DFT results

Formula; Symmetry; Case; Method; ΔHf [eV/atom]; observed
tetragonal Ruddlesden-Popper Sr3Hf2O7; -; -; r2SCANh; -3.5; -
tetragonal Tl2CoPdF6; #123; -; r2SCAN+U; -1.9; -
monoclinic VPN3; #15; -; DFT (r2SCAN); -0.7; -
orthorhombic Co(OH)F; #31; -; DFT (r2SCAN); -1.5; -
tetragonal Mn4Rh5As; #83; -; DFT (r2SCAN); -0.5; -
monoclinic Hf2NiPt; #11; spin-paired calculation; DFT (r2SCAN); -0.8; -
orthorhombic Cu2V2O7; #43; -; r2SCAN+U; -1.8; -
CrVO4-type VPO4; #63; -; DFT (r2SCAN); -2.5; -
orthorhombic NaClO4; #20; -; DFT (PBE); -0.5; NaClO4 (Cmcm): formation enthalpy = -384.2 kJ/mol (298 K)
Fe5Nb2O12; P1; -; r2SCAN+U; -2.1; -
triclinic Os3C5O5Br7; #1; -; r2SCAN+rVV10; -0.6; -
Lu2Mn2FeGaSi4; P4/mnc; -; DFT (r2SCAN); -0.5; -
tetragonal NaLiSnTe2; #129; -; r2SCAN+rVV10; -0.8; -
monoclinic BeB11C3; #8; -; DFT (r2SCAN); 0.0; -
Ni3Sn-type Ti3In; -; -; DFT (PBE); -0.1; -
rhombohedral Rh2S3; #167; -; DFT (r2SCAN); -0.6; Rh2S3 (Pbcn): formation enthalpy = -260 kJ/mol (298 K, thermochemical tables)